First-principles data

Crystal	Space group	Case	measured	Method	Result
Be$_{2}$SiO$_{4}$	R-3	-	shear modulus = 98.9 GPa (isotropic average of measured elastic constants), C11 = 341.9 GPa (phenacite, single crystal, 298 K), C12 = 148 GPa (phenacite, single crystal, 298 K), C13 = 136 GPa	rVV10	isotropic modulus of rigidity 96.1 GPa; isotropic modulus of elasticity E 244 GPa; isotropic Poisson's ratio 0.271; elastic tensor component C$_{11}$ 310 GPa; elastic tensor component C$_{12}$ 130 GPa; elastic tensor component C$_{13}$ 85.7 GPa
LaPdBi	F-43m	-	-	MS2	V/N 27 Å^3/atom
rock-salt LiBr	Fm-3m	-	electronic permittivity = 3.22 (square of refractive index)	HSE06+D3	ion-clamped dielectric constant 3.38
Pd3Pb	Pm-3m	-	a = 4.024 Å (cubic (fcc))	GGA-PBE	lattice parameter along the a axis 4.112 Å
CeRh$_{3}$	Pm-3m	-	a = 4.037 Å (Cu3Au type)	vdW-DF-cx	lattice parameter along the a axis 4.009 Å
TiAl3-type VPt$_{3}$	-	-	a = 3.839 Å (X-ray powder diffraction)	GGA-PBEsol	lattice parameter along the a axis 3.842 Å; c-axis length 7.812 Å
rutile-type FeF$_{2}$	-	-	bulk modulus = 100 GPa (rutile, single crystal, 298 K, isothermal, K' fixed at 4.65, X-ray diffraction compression)	AM05	K$_{0}$ 109 GPa
sphalerite-type CdTe	-	-	band gap = 1.5 eV (sphalerite, at Γ)	r2SCANh	computed E$_{g}$ 1.6 eV
AgGaTe2	I-42d	-	formation enthalpy = -140.2 kJ/mol	RPBE	E$_{f}$ -0.3 eV/atom
baddeleyite (ZrO$_{2}$)	-	-	formation enthalpy = -1100 kJ/mol (monoclinic, 298 K)	vdW-DF3-opt2	E$_{f}$ -3.7 eV/atom
marcasite-type RuP2	Pnnm	-	-	r2SCANh	computed smallest direct gap 1.71 eV
spinel HgCr$_{2}$S$_{4}$	-	geometry optimized with r2SCAN	optical gap = 1.4 eV (optical absorption edge)	G₀W₀@r2SCAN+U with spin-orbit coupling	computed E$_{g}$ 1.3 eV
NaCl-type TbN	-	-	formation enthalpy = -350 kJ/mol, or -1.8 eV/atom (powder, 298 K, oxide melt solution calorimetry)	r2SCANh	E$_{f}$ -1.9 eV/atom
half-Heusler ZrCoSb	-	-	bulk modulus = 135 GPa	PBE0	K$_{0}$ 155 GPa
barringerite (Fe$_{2}$P)	-	-	net moment = 0.98 μB/atom (by magnetisation measurements, on a single crystal)	BEEF-vdW	magnetic moment 1.0 μB per atom
Li$_{3}$NiCoMnO$_{6}$	C2	-	-	GGA-PBE	m$_{spin}$(Ni) 1.49 μ_B; m$_{spin}$(Mn) 2.43 μ_B